HSE06 gives filled skutterudite CaRu4As12 a theoretical Eg of 0.00 eV.
HSE06 gives Ba5As2O2 (space group Ima2, orthorhombic) a theoretical Eg of 1.74 eV.
HSE06 gives NaBaBO3 (space group C2/m) a theoretical Eg of 5.53 eV.
r2SCANh gives Zn12SnGe5O24 (space group P1, triclinic) a theoretical Eg of 3.48 eV.
G0W0 with spin-orbit coupling predicts that Cd2GeTe4 (space group I-4, tetragonal) has a theoretical Eg of 1.22 eV.
HSE06 predicts that Y3InO6 (space group Ia-3, cubic) has a theoretical Eg of 4.02 eV. Experiment gives Y1.5In0.5O3 (alloy, Ia-3) a band gap of 4.7 eV (film, UV-vis transmission).
r2SCAN+D3 predicts that 3R-niobium diselenide (space group R3m, rhombohedral) has a theoretical Eg of 0.00 eV. As measured, NbSe2 (P63/mmc) has a band gap of 0 eV (a metal, no gap).
HSE06 gives Ag2MgSiS4 (space group Pc, monoclinic) a theoretical Eg of 3.17 eV.
r2SCAN predicts that lead sulfite (space group Pnma, orthorhombic) has a theoretical Eg of 4.23 eV.
r2SCAN+rVV10 gives ZnInAsTe (space group R3m, rhombohedral) a theoretical Eg of 0.64 eV.
HSE06 gives YIrGe (space group Pnma) a theoretical Eg of 0.00 eV.
an optimally tuned hybrid with spin-orbit coupling predicts that Ba3Ti2O7 (space group Fmm2, orthorhombic) has a theoretical Eg of 4.37 eV.
HSE06 gives zinc orthotitanate (space group P4_322, tetragonal) a theoretical Eg of 4.24 eV. As measured, Zn2TiO4 (cubic inverse spinel, Fd-3m) has an optical gap of 3.56 eV (direct Tauc plot, phase assigned within multiphase powder, diffuse reflectance Tauc plot).
HSE06 gives RbKCO3 (space group C2/c, monoclinic) a theoretical Eg of 5.45 eV.
r2SCANh predicts that InGa35N36 (space group P3m1, trigonal) has a theoretical Eg of 3.01 eV.
r2SCAN predicts that HfNi15Ge4 (space group P4/mmm, tetragonal) has a theoretical Eg of 0.00 eV.
HSE06 gives Bi6WO12 (space group R-3, rhombohedral) a theoretical Eg of 3.42 eV.
an optimally tuned hybrid with spin-orbit coupling gives ordered ZnSe0.8S0.2 (space group I-4, tetragonal) a theoretical Eg of 3.11 eV. Experimentally, ZnSe0.8S0.2 (P63mc) has a band gap of 2.84 eV (nanostructure, UV-vis absorption edge).
HSE06 gives Y8MnSc23O48 (space group P1, triclinic) a theoretical Eg of 3.23 eV.
HSE06 predicts that TaAsO4 (space group Pnna, orthorhombic) has a theoretical Eg of 4.27 eV.
G0W0 with spin-orbit coupling predicts that scheelite-type barium molybdate has a theoretical Eg of 6.60 eV. As measured, it has an optical gap of 4.47 eV (scheelite, powder, ball-milled 30 min at 850 rpm, crystallite size 27 nm, UV-Vis absorption).
HSE06 with spin-orbit coupling gives BaAs2 (space group Pc) a theoretical Eg of 0.86 eV.
HSE06 gives Ba2Sn3S8 (space group Pc, monoclinic) a theoretical Eg of 2.81 eV.
HSE06 gives Mg6GeO8 (space group Fm-3m, cubic) a theoretical Eg of 6.23 eV.